formula; symmetry; case; measured; functional; cell volume per atom [Å3/atom]
alpha-GaAsO₄; P3₁21; -1% biaxial strain in the (0001) plane; unstrained GaAsO4 (P3121): volume = 13.61 Å³/atom (173 K, diffraction); DFT (PBE); 14.5
FeAlO₃; R3̄; -; FeAlO3 (Pna21): volume = 9.85 Å³/atom (298 K, diffraction); SevenNet-l3i5 (machine-learned potential); 9.6
Ba2FeWO6; Fm-3m; -; volume = 13.46 Å³/atom (diffraction); DFT (PBEsol); 13.1
SrNi₂Ge₂; I4/mmm; +2% uniaxial strain along [001]; -; PET-OMat-S (machine-learned potential); 18.2